Simulation summary

At the r²SCAN+rVV10 level, CuAu-ordered In0.5Al0.5As in P-4m2, no. 115 (temperature: 300) shows a largest eigenvalue of κ_lat (r2SCAN, phonon BTE, T = 300 K) of 26.98 W m⁻¹ K⁻¹, a directionally averaged lattice thermal conductivity κl at 300 K for a monoisotopic composition (Peierls–Boltzmann equation, r2SCAN) of 24.74 W m⁻¹ K⁻¹, a fractional four-phonon contribution to the inverse lifetime of heat-carrying phonons at 300 K from Boltzmann transport theory at the r2SCAN level of 13.9 %, a κ-weighted median phonon MFP (r2SCAN, BTE, 300 K) of 200.8 nm, a lattice contribution to the thermal conductivity along a at 300 K (Boltzmann transport, r2SCAN functional) of 26.98 W m⁻¹ K⁻¹ and a lattice contribution to the thermal conductivity along b at 300 K (Boltzmann transport, r2SCAN meta-GGA) of 26.98 W m⁻¹ K⁻¹.
According to r²SCAN, Be1 Nd2 O5 Ra1 in I4/mcm, no. 140 (temperature: 300) has a largest eigenvalue of κ_lat (r2SCAN, phonon BTE, T = 300 K) of 5.51 W m⁻¹ K⁻¹, a directionally averaged lattice thermal conductivity κl at 300 K for a monoisotopic composition (Peierls–Boltzmann equation, r2SCAN) of 5.15 W m⁻¹ K⁻¹, a fractional four-phonon contribution to the inverse lifetime of heat-carrying phonons at 300 K from Boltzmann transport theory at the r2SCAN level of 4.9 %, a κ-weighted median phonon MFP (r2SCAN, BTE, 300 K) of 29.6 nm, a lattice contribution to the thermal conductivity along a at 300 K (Boltzmann transport, r2SCAN functional) of 4.92 W m⁻¹ K⁻¹ and a lattice contribution to the thermal conductivity along b at 300 K (Boltzmann transport, r2SCAN meta-GGA) of 4.92 W m⁻¹ K⁻¹.
According to r²SCAN, Br1 H4 K3 Ni1 in P4/nmm, no. 129 (temperature: 300) has a largest eigenvalue of κ_lat (r2SCAN, phonon BTE, T = 300 K) of 1.46 W m⁻¹ K⁻¹, a directionally averaged lattice thermal conductivity κl at 300 K for a monoisotopic composition (Peierls–Boltzmann equation, r2SCAN) of 1.30 W m⁻¹ K⁻¹, a fractional four-phonon contribution to the inverse lifetime of heat-carrying phonons at 300 K from Boltzmann transport theory at the r2SCAN level of 15.0 %, a κ-weighted median phonon MFP (r2SCAN, BTE, 300 K) of 10.9 nm, a lattice contribution to the thermal conductivity along a at 300 K (Boltzmann transport, r2SCAN functional) of 1.46 W m⁻¹ K⁻¹ and a lattice contribution to the thermal conductivity along b at 300 K (Boltzmann transport, r2SCAN meta-GGA) of 1.46 W m⁻¹ K⁻¹.
According to r²SCAN+rVV10, In3 Sb1 Te3 in Cm, no. 8 (temperature: 300) has a largest eigenvalue of κ_lat (r2SCAN, phonon BTE, T = 300 K) of 2.59 W m⁻¹ K⁻¹, a directionally averaged lattice thermal conductivity κl at 300 K for a monoisotopic composition (Peierls–Boltzmann equation, r2SCAN) of 1.70 W m⁻¹ K⁻¹, a fractional four-phonon contribution to the inverse lifetime of heat-carrying phonons at 300 K from Boltzmann transport theory at the r2SCAN level of 29.7 %, a κ-weighted median phonon MFP (r2SCAN, BTE, 300 K) of 20.5 nm, a lattice contribution to the thermal conductivity along a at 300 K (Boltzmann transport, r2SCAN functional) of 1.27 W m⁻¹ K⁻¹ and a lattice contribution to the thermal conductivity along b at 300 K (Boltzmann transport, r2SCAN meta-GGA) of 2.59 W m⁻¹ K⁻¹.
At the r²SCAN+rVV10 level, 4H-InSb in P63mc shows a largest eigenvalue of κ_lat (r2SCAN, phonon BTE, T = 300 K) of 11.38 W m⁻¹ K⁻¹.
According to r²SCAN, Ba3 O9 Tb4 in P2_1, no. 4 (temperature: 300) has a largest eigenvalue of κ_lat (r2SCAN, phonon BTE, T = 300 K) of 1.28 W m⁻¹ K⁻¹, a directionally averaged lattice thermal conductivity κl at 300 K for a monoisotopic composition (Peierls–Boltzmann equation, r2SCAN) of 1.20 W m⁻¹ K⁻¹, a fractional four-phonon contribution to the inverse lifetime of heat-carrying phonons at 300 K from Boltzmann transport theory at the r2SCAN level of 12.0 %, a κ-weighted median phonon MFP (r2SCAN, BTE, 300 K) of 6.3 nm, a lattice contribution to the thermal conductivity along a at 300 K (Boltzmann transport, r2SCAN functional) of 1.19 W m⁻¹ K⁻¹ and a lattice contribution to the thermal conductivity along b at 300 K (Boltzmann transport, r2SCAN meta-GGA) of 1.28 W m⁻¹ K⁻¹.
At the r²SCAN level, As1 In1 O6 Si1 in P2/m, no. 10 (temperature: 300) shows a largest eigenvalue of κ_lat (r2SCAN, phonon BTE, T = 300 K) of 21.63 W m⁻¹ K⁻¹, a directionally averaged lattice thermal conductivity κl at 300 K for a monoisotopic composition (Peierls–Boltzmann equation, r2SCAN) of 19.60 W m⁻¹ K⁻¹, a fractional four-phonon contribution to the inverse lifetime of heat-carrying phonons at 300 K from Boltzmann transport theory at the r2SCAN level of 3.2 %, a κ-weighted median phonon MFP (r2SCAN, BTE, 300 K) of 77.7 nm, a lattice contribution to the thermal conductivity along a at 300 K (Boltzmann transport, r2SCAN functional) of 21.63 W m⁻¹ K⁻¹ and a lattice contribution to the thermal conductivity along b at 300 K (Boltzmann transport, r2SCAN meta-GGA) of 19.56 W m⁻¹ K⁻¹.
According to r²SCAN, Ca5 O24 Pb3 Zr8 in R3, no. 146 has a largest eigenvalue of κ_lat (r2SCAN, phonon BTE, T = 300 K) of 2.24 W m⁻¹ K⁻¹.
According to r²SCAN+rVV10, Ge7 S3 Sn6 Te10 in R3, no. 146 (temperature: 300) has a largest eigenvalue of κ_lat (r2SCAN, phonon BTE, T = 300 K) of 1.29 W m⁻¹ K⁻¹, a directionally averaged lattice thermal conductivity κl at 300 K for a monoisotopic composition (Peierls–Boltzmann equation, r2SCAN) of 1.12 W m⁻¹ K⁻¹, a fractional four-phonon contribution to the inverse lifetime of heat-carrying phonons at 300 K from Boltzmann transport theory at the r2SCAN level of 7.8 %, a κ-weighted median phonon MFP (r2SCAN, BTE, 300 K) of 19.3 nm, a lattice contribution to the thermal conductivity along a at 300 K (Boltzmann transport, r2SCAN functional) of 1.29 W m⁻¹ K⁻¹ and a lattice contribution to the thermal conductivity along b at 300 K (Boltzmann transport, r2SCAN meta-GGA) of 1.29 W m⁻¹ K⁻¹.
According to r²SCAN, HgCdTe2 in P3m1 has a largest eigenvalue of κ_lat (r2SCAN, phonon BTE, T = 300 K) of 1.19 W m⁻¹ K⁻¹, a directionally averaged lattice thermal conductivity κl at 300 K for a monoisotopic composition (Peierls–Boltzmann equation, r2SCAN) of 1.16 W m⁻¹ K⁻¹, a fractional four-phonon contribution to the inverse lifetime of heat-carrying phonons at 300 K from Boltzmann transport theory at the r2SCAN level of 41.0 %, a κ-weighted median phonon MFP (r2SCAN, BTE, 300 K) of 21.8 nm, a lattice contribution to the thermal conductivity along a at 300 K (Boltzmann transport, r2SCAN functional) of 1.19 W m⁻¹ K⁻¹ and a lattice contribution to the thermal conductivity along b at 300 K (Boltzmann transport, r2SCAN meta-GGA) of 1.19 W m⁻¹ K⁻¹.
At the r²SCAN level, Ba1 Cu2 O4 in Fmmm, no. 69 (temperature: 300) shows a largest eigenvalue of κ_lat (r2SCAN, phonon BTE, T = 300 K) of 31.97 W m⁻¹ K⁻¹, a directionally averaged lattice thermal conductivity κl at 300 K for a monoisotopic composition (Peierls–Boltzmann equation, r2SCAN) of 14.29 W m⁻¹ K⁻¹, a fractional four-phonon contribution to the inverse lifetime of heat-carrying phonons at 300 K from Boltzmann transport theory at the r2SCAN level of 10.3 %, a κ-weighted median phonon MFP (r2SCAN, BTE, 300 K) of 18.2 nm, a lattice contribution to the thermal conductivity along a at 300 K (Boltzmann transport, r2SCAN functional) of 31.97 W m⁻¹ K⁻¹ and a lattice contribution to the thermal conductivity along b at 300 K (Boltzmann transport, r2SCAN meta-GGA) of 4.05 W m⁻¹ K⁻¹.
At the r²SCAN level, Cs1 Ge1 Sb3 Sn2 in Pnma, no. 62 (temperature: 300) shows a largest eigenvalue of κ_lat (r2SCAN, phonon BTE, T = 300 K) of 1.85 W m⁻¹ K⁻¹, a directionally averaged lattice thermal conductivity κl at 300 K for a monoisotopic composition (Peierls–Boltzmann equation, r2SCAN) of 0.85 W m⁻¹ K⁻¹, a fractional four-phonon contribution to the inverse lifetime of heat-carrying phonons at 300 K from Boltzmann transport theory at the r2SCAN level of 15.4 %, a κ-weighted median phonon MFP (r2SCAN, BTE, 300 K) of 10.1 nm, a lattice contribution to the thermal conductivity along a at 300 K (Boltzmann transport, r2SCAN functional) of 0.45 W m⁻¹ K⁻¹ and a lattice contribution to the thermal conductivity along b at 300 K (Boltzmann transport, r2SCAN meta-GGA) of 1.85 W m⁻¹ K⁻¹.
Measurements on Sc2Si2O7 (C2/m) find a thermal conductivity of 9.3 W/(m K) (polycrystal, 295 K, steady-state thermoreflectance). According to r²SCAN, thortveitite (Sc2Si2O7) (temperature: 300) has a largest eigenvalue of κ_lat (r2SCAN, phonon BTE, T = 300 K) of 11.85 W m⁻¹ K⁻¹, a directionally averaged lattice thermal conductivity κl at 300 K for a monoisotopic composition (Peierls–Boltzmann equation, r2SCAN) of 10.57 W m⁻¹ K⁻¹, a fractional four-phonon contribution to the inverse lifetime of heat-carrying phonons at 300 K from Boltzmann transport theory at the r2SCAN level of 10.9 %, a κ-weighted median phonon MFP (r2SCAN, BTE, 300 K) of 48.6 nm, a lattice contribution to the thermal conductivity along a at 300 K (Boltzmann transport, r2SCAN functional) of 10.34 W m⁻¹ K⁻¹ and a lattice contribution to the thermal conductivity along b at 300 K (Boltzmann transport, r2SCAN meta-GGA) of 9.48 W m⁻¹ K⁻¹.
At the r²SCAN+rVV10 level, Nb3 Sb2 Te5 in I-43m, no. 217 (temperature: 300) shows a largest eigenvalue of κ_lat (r2SCAN, phonon BTE, T = 300 K) of 10.66 W m⁻¹ K⁻¹, a directionally averaged lattice thermal conductivity κl at 300 K for a monoisotopic composition (Peierls–Boltzmann equation, r2SCAN) of 11.29 W m⁻¹ K⁻¹, a fractional four-phonon contribution to the inverse lifetime of heat-carrying phonons at 300 K from Boltzmann transport theory at the r2SCAN level of 1.5 %, a κ-weighted median phonon MFP (r2SCAN, BTE, 300 K) of 128.7 nm, a lattice contribution to the thermal conductivity along a at 300 K (Boltzmann transport, r2SCAN functional) of 10.66 W m⁻¹ K⁻¹ and a lattice contribution to the thermal conductivity along b at 300 K (Boltzmann transport, r2SCAN meta-GGA) of 10.66 W m⁻¹ K⁻¹.
At the r²SCAN level, LaScPd2Bi2 in R3m (temperature: 300) shows a largest eigenvalue of κ_lat (r2SCAN, phonon BTE, T = 300 K) of 3.23 W m⁻¹ K⁻¹, a directionally averaged lattice thermal conductivity κl at 300 K for a monoisotopic composition (Peierls–Boltzmann equation, r2SCAN) of 2.86 W m⁻¹ K⁻¹, a fractional four-phonon contribution to the inverse lifetime of heat-carrying phonons at 300 K from Boltzmann transport theory at the r2SCAN level of 12.0 %, a κ-weighted median phonon MFP (r2SCAN, BTE, 300 K) of 41.9 nm, a lattice contribution to the thermal conductivity along a at 300 K (Boltzmann transport, r2SCAN functional) of 3.23 W m⁻¹ K⁻¹ and a lattice contribution to the thermal conductivity along b at 300 K (Boltzmann transport, r2SCAN meta-GGA) of 3.23 W m⁻¹ K⁻¹.
At the r²SCAN level, Be2 La2 O7 Si1 in C2/c, no. 15 shows a largest eigenvalue of κ_lat (r2SCAN, phonon BTE, T = 300 K) of 7.12 W m⁻¹ K⁻¹.
According to r²SCAN+rVV10, Cs2CdGeTe4 in I-42m has a largest eigenvalue of κ_lat (r2SCAN, phonon BTE, T = 300 K) of 1.34 W m⁻¹ K⁻¹.
According to r²SCAN, As1 Ga1 Ge6 in I-42m, no. 121 (temperature: 300) has a largest eigenvalue of κ_lat (r2SCAN, phonon BTE, T = 300 K) of 36.15 W m⁻¹ K⁻¹, a directionally averaged lattice thermal conductivity κl at 300 K for a monoisotopic composition (Peierls–Boltzmann equation, r2SCAN) of 38.00 W m⁻¹ K⁻¹, a fractional four-phonon contribution to the inverse lifetime of heat-carrying phonons at 300 K from Boltzmann transport theory at the r2SCAN level of 8.0 %, a κ-weighted median phonon MFP (r2SCAN, BTE, 300 K) of 223.2 nm, a lattice contribution to the thermal conductivity along a at 300 K (Boltzmann transport, r2SCAN functional) of 36.15 W m⁻¹ K⁻¹ and a lattice contribution to the thermal conductivity along b at 300 K (Boltzmann transport, r2SCAN meta-GGA) of 36.15 W m⁻¹ K⁻¹.
According to r²SCAN+rVV10, Se4 Sn2 Zr1 in Pbam, no. 55 (temperature: 300) has a largest eigenvalue of κ_lat (r2SCAN, phonon BTE, T = 300 K) of 2.63 W m⁻¹ K⁻¹, a directionally averaged lattice thermal conductivity κl at 300 K for a monoisotopic composition (Peierls–Boltzmann equation, r2SCAN) of 1.17 W m⁻¹ K⁻¹, a fractional four-phonon contribution to the inverse lifetime of heat-carrying phonons at 300 K from Boltzmann transport theory at the r2SCAN level of 13.6 % and a κ-weighted median phonon MFP (r2SCAN, BTE, 300 K) of 6.8 nm.
According to r²SCAN, Cd1 Cu2 Se3 Si1 Te1 in Cm, no. 8 has a largest eigenvalue of κ_lat (r2SCAN, phonon BTE, T = 300 K) of 3.44 W m⁻¹ K⁻¹.
At the r²SCAN+rVV10 level, Cu1 S3 Tm1 Zn1 in R3m, no. 160 (temperature: 300) shows a largest eigenvalue of κ_lat (r2SCAN, phonon BTE, T = 300 K) of 8.48 W m⁻¹ K⁻¹, a directionally averaged lattice thermal conductivity κl at 300 K for a monoisotopic composition (Peierls–Boltzmann equation, r2SCAN) of 7.65 W m⁻¹ K⁻¹, a fractional four-phonon contribution to the inverse lifetime of heat-carrying phonons at 300 K from Boltzmann transport theory at the r2SCAN level of 15.4 %, a κ-weighted median phonon MFP (r2SCAN, BTE, 300 K) of 92.9 nm, a lattice contribution to the thermal conductivity along a at 300 K (Boltzmann transport, r2SCAN functional) of 8.48 W m⁻¹ K⁻¹ and a lattice contribution to the thermal conductivity along b at 300 K (Boltzmann transport, r2SCAN meta-GGA) of 8.48 W m⁻¹ K⁻¹.
According to r²SCAN, Li8 N12 W6 Zr1 in C2/m, no. 12 (temperature: 300) has a largest eigenvalue of κ_lat (r2SCAN, phonon BTE, T = 300 K) of 47.37 W m⁻¹ K⁻¹, a directionally averaged lattice thermal conductivity κl at 300 K for a monoisotopic composition (Peierls–Boltzmann equation, r2SCAN) of 34.04 W m⁻¹ K⁻¹, a fractional four-phonon contribution to the inverse lifetime of heat-carrying phonons at 300 K from Boltzmann transport theory at the r2SCAN level of 3.1 %, a κ-weighted median phonon MFP (r2SCAN, BTE, 300 K) of 83.8 nm, a lattice contribution to the thermal conductivity along a at 300 K (Boltzmann transport, r2SCAN functional) of 47.36 W m⁻¹ K⁻¹ and a lattice contribution to the thermal conductivity along b at 300 K (Boltzmann transport, r2SCAN meta-GGA) of 44.14 W m⁻¹ K⁻¹.
At the r²SCAN level, LaIn3S6 in P21/m shows a largest eigenvalue of κ_lat (r2SCAN, phonon BTE, T = 300 K) of 1.79 W m⁻¹ K⁻¹.
According to r²SCAN, O8 Pt3 Sn1 in P2/m, no. 10 (temperature: 300) has a largest eigenvalue of κ_lat (r2SCAN, phonon BTE, T = 300 K) of 54.94 W m⁻¹ K⁻¹, a directionally averaged lattice thermal conductivity κl at 300 K for a monoisotopic composition (Peierls–Boltzmann equation, r2SCAN) of 43.74 W m⁻¹ K⁻¹, a fractional four-phonon contribution to the inverse lifetime of heat-carrying phonons at 300 K from Boltzmann transport theory at the r2SCAN level of 5.0 %, a κ-weighted median phonon MFP (r2SCAN, BTE, 300 K) of 97.3 nm, a lattice contribution to the thermal conductivity along a at 300 K (Boltzmann transport, r2SCAN functional) of 36.98 W m⁻¹ K⁻¹ and a lattice contribution to the thermal conductivity along b at 300 K (Boltzmann transport, r2SCAN meta-GGA) of 54.94 W m⁻¹ K⁻¹.
At the r²SCAN level, Ge2 Mn1 O6 in P4_2/mnm, no. 136 (temperature: 300, grain: 20) (remark: without scattering by spins) shows a largest eigenvalue of κ_lat (r2SCAN, phonon BTE, T = 300 K) of 44.15 W m⁻¹ K⁻¹, a directionally averaged lattice thermal conductivity κl at 300 K for a monoisotopic composition (Peierls–Boltzmann equation, r2SCAN) of 37.26 W m⁻¹ K⁻¹, a lattice contribution to the thermal conductivity along a at 300 K (Boltzmann transport, r2SCAN functional) of 31.51 W m⁻¹ K⁻¹, a lattice contribution to the thermal conductivity along b at 300 K (Boltzmann transport, r2SCAN meta-GGA) of 31.51 W m⁻¹ K⁻¹ and a lattice contribution to the c-axis thermal conductivity at 300 K from Boltzmann transport theory at the r2SCAN level of 44.15 W m⁻¹ K⁻¹.
At the r²SCAN+rVV10 level, ordered Hg0.5Cd0.5S in I-42d, no. 122 (temperature: 300) shows a largest eigenvalue of κ_lat (r2SCAN, phonon BTE, T = 300 K) of 0.72 W m⁻¹ K⁻¹, a directionally averaged lattice thermal conductivity κl at 300 K for a monoisotopic composition (Peierls–Boltzmann equation, r2SCAN) of 0.68 W m⁻¹ K⁻¹, a Γ_4ph/Γ_total of heat-carrying phonons (r2SCAN+vdW, 300 K) of 38 %, a κ-weighted median phonon MFP (r2SCAN, BTE, 300 K) of 5.3 nm, a lattice contribution to the thermal conductivity along a at 300 K (Boltzmann transport, r2SCAN functional) of 0.66 W m⁻¹ K⁻¹ and a lattice contribution to the thermal conductivity along b at 300 K (Boltzmann transport, r2SCAN meta-GGA) of 0.66 W m⁻¹ K⁻¹.
At the r²SCAN level, Ga4 N4 O1 Zn1 in R3m, no. 160 (temperature: 300, grain: 20) shows a largest eigenvalue of κ_lat (r2SCAN, phonon BTE, T = 300 K) of 83.72 W m⁻¹ K⁻¹, a directionally averaged lattice thermal conductivity κl at 300 K for a monoisotopic composition (Peierls–Boltzmann equation, r2SCAN) of 79.39 W m⁻¹ K⁻¹, a fractional four-phonon contribution to the inverse lifetime of heat-carrying phonons at 300 K from Boltzmann transport theory at the r2SCAN level of 6.0 %, a κ-weighted median phonon MFP (r2SCAN, BTE, 300 K) of 214.1 nm, a lattice contribution to the thermal conductivity along a at 300 K (Boltzmann transport, r2SCAN functional) of 83.72 W m⁻¹ K⁻¹ and a lattice contribution to the thermal conductivity along b at 300 K (Boltzmann transport, r2SCAN meta-GGA) of 83.72 W m⁻¹ K⁻¹.
At the r²SCAN+rVV10 level, In7 Ir9 S24 in R3, no. 146 shows a largest eigenvalue of κ_lat (r2SCAN, phonon BTE, T = 300 K) of 6.88 W m⁻¹ K⁻¹.
According to r²SCAN, Au1 In1 Zr1 in F-43m, no. 216 (temperature: 300) has a largest eigenvalue of κ_lat (r2SCAN, phonon BTE, T = 300 K) of 12.73 W m⁻¹ K⁻¹, a directionally averaged lattice thermal conductivity κl at 300 K for a monoisotopic composition (Peierls–Boltzmann equation, r2SCAN) of 12.84 W m⁻¹ K⁻¹, a fractional four-phonon contribution to the inverse lifetime of heat-carrying phonons at 300 K from Boltzmann transport theory at the r2SCAN level of 6.0 %, a κ-weighted median phonon MFP (r2SCAN, BTE, 300 K) of 72.3 nm, a lattice contribution to the thermal conductivity along a at 300 K (Boltzmann transport, r2SCAN functional) of 12.73 W m⁻¹ K⁻¹ and a lattice contribution to the thermal conductivity along b at 300 K (Boltzmann transport, r2SCAN meta-GGA) of 12.73 W m⁻¹ K⁻¹.
At the r²SCAN+rVV10 level, Au3InO6 in R-3m (temperature: 300) shows a largest eigenvalue of κ_lat (r2SCAN, phonon BTE, T = 300 K) of 33.87 W m⁻¹ K⁻¹, a directionally averaged lattice thermal conductivity κl at 300 K for a monoisotopic composition (Peierls–Boltzmann equation, r2SCAN) of 23.21 W m⁻¹ K⁻¹, a fractional four-phonon contribution to the inverse lifetime of heat-carrying phonons at 300 K from Boltzmann transport theory at the r2SCAN level of 5.4 %, a κ-weighted median phonon MFP (r2SCAN, BTE, 300 K) of 90.0 nm, a lattice contribution to the thermal conductivity along a at 300 K (Boltzmann transport, r2SCAN functional) of 33.87 W m⁻¹ K⁻¹ and a lattice contribution to the thermal conductivity along b at 300 K (Boltzmann transport, r2SCAN meta-GGA) of 33.87 W m⁻¹ K⁻¹.
According to r²SCAN, Ga2 Ge1 N4 Zn1 in I-42m, no. 121 (temperature: 300) has a largest eigenvalue of κ_lat (r2SCAN, phonon BTE, T = 300 K) of 88.66 W m⁻¹ K⁻¹, a directionally averaged lattice thermal conductivity κl at 300 K for a monoisotopic composition (Peierls–Boltzmann equation, r2SCAN) of 95.26 W m⁻¹ K⁻¹, a fractional four-phonon contribution to the inverse lifetime of heat-carrying phonons at 300 K from Boltzmann transport theory at the r2SCAN level of 3.3 %, a κ-weighted median phonon MFP (r2SCAN, BTE, 300 K) of 329.9 nm, a lattice contribution to the thermal conductivity along a at 300 K (Boltzmann transport, r2SCAN functional) of 84.55 W m⁻¹ K⁻¹ and a lattice contribution to the thermal conductivity along b at 300 K (Boltzmann transport, r2SCAN meta-GGA) of 84.55 W m⁻¹ K⁻¹.
At the r²SCAN level, GaGe2Si4As in R3m (temperature: 300) shows a largest eigenvalue of κ_lat (r2SCAN, phonon BTE, T = 300 K) of 59.51 W m⁻¹ K⁻¹, a directionally averaged lattice thermal conductivity κl at 300 K for a monoisotopic composition (Peierls–Boltzmann equation, r2SCAN) of 59.35 W m⁻¹ K⁻¹, a fractional four-phonon contribution to the inverse lifetime of heat-carrying phonons at 300 K from Boltzmann transport theory at the r2SCAN level of 9.6 %, a κ-weighted median phonon MFP (r2SCAN, BTE, 300 K) of 242.9 nm, a lattice contribution to the thermal conductivity along a at 300 K (Boltzmann transport, r2SCAN functional) of 59.51 W m⁻¹ K⁻¹ and a lattice contribution to the thermal conductivity along b at 300 K (Boltzmann transport, r2SCAN meta-GGA) of 59.51 W m⁻¹ K⁻¹.